Calculated properties

KLaTiO4 (P4/nmm) by HSE → computed band-gap energy 4.12 eV; vs observed: band gap 4.09 eV (powder)